Computed values

compound, space group, method, volume per atom [A^3/atom], experiment
AlBNP, No. 156, DFT-PBE, 11.6, -
AlB2-type tantalum diboride, No. 191, DFT-PBEsol, 9.0, volume 8.81 Å³/atom (diffraction)